Computed values

triclinic Ba9In4 [P-1, triclinic], point defect V_{In}^0, 26-site supercell, μ_In at the In-rich limit
functional: r2SCAN
formation energy: 1.38 eV

NbSe2 [P63/mmc], Si substituting for Se (site 2 of 2), 1 in 32
functional: SevenNet-0 (machine-learned potential)
remark: doubtful: it includes the strain energy of another functional's geometry
substitution energy: 2.36 eV

UIr2Si2 [I4/mmm], Sr substituting for U, 1 in 6
functional: r2SCAN
density of states within about 0.4 eV of the Fermi level: 0.393 states/eV per atom
spin polarisation near the Fermi level: 0.82 %
net spin moment of the cell: 2.485 μB
largest spin moment on one atom: 2.335 μB

Ta4AlSi [I422], Ti substituting for Ta, 1 in 16
functional: PBEsol
density of states within about 0.4 eV of the Fermi level: 0.613 states/eV per atom

MoSSe, point defect Cl_{S} in a sheet, 1 of 12 replaced
functional: r2SCAN
lattice constant a: 3.266 Å
height between the outermost atoms: 3.291 Å
mean distance from the doped site to its 3 nearest neighbours: 2.510 Å
change in area per atom: 0.978 %

chalcopyrite CdGeAs2 [I-42d], Te substituting for Cd, 1 in 8
functional: r2SCAN
lattice constant a: 6.016 Å
lattice constant c: 11.31 Å
mean distance from the doped site to its 4 nearest neighbours: 2.968 Å
change in volume per atom: 1.103 %

tetragonal La2Rh4GaSn3 [P-4m2, tetragonal], point defect V_{Sn}^0 (5-fold site), pure-element reservoirs, 30-atom supercell
functional: r2SCAN+SOC
remark: doubtful: it includes the strain energy of another functional's geometry
formation energy: 2.73 eV

tetragonal NaMgSb [P4/nmm, tetragonal]
functional: r2SCAN
lattice constant a: 4.639 Å
lattice constant c: 7.641 Å
observed: a = 4.653, c = 7.64 Å (diffraction)

monoclinic In3P2As [Cc, monoclinic]
functional: r2SCAN
mean electron effective mass: 0.05 m_e

CoGaGe, (110) film, about 10 Å thick (on the ordered crystal's own axes), with Ni for the outermost Co
functional: PBEsol
work function: 4.73 eV

Pd4Sn [Fdd2], neutral Pd vacancy (13-fold site), 30-atom cell
functional: HSE06
density of states within about 0.4 eV of the Fermi level: 0.371 states/eV per atom

Mn3Sn2, (10-11) film, ca. 9 Å thick, outermost tin exchanged for lead
functional: r2SCAN
calculated band gap: 0.00 eV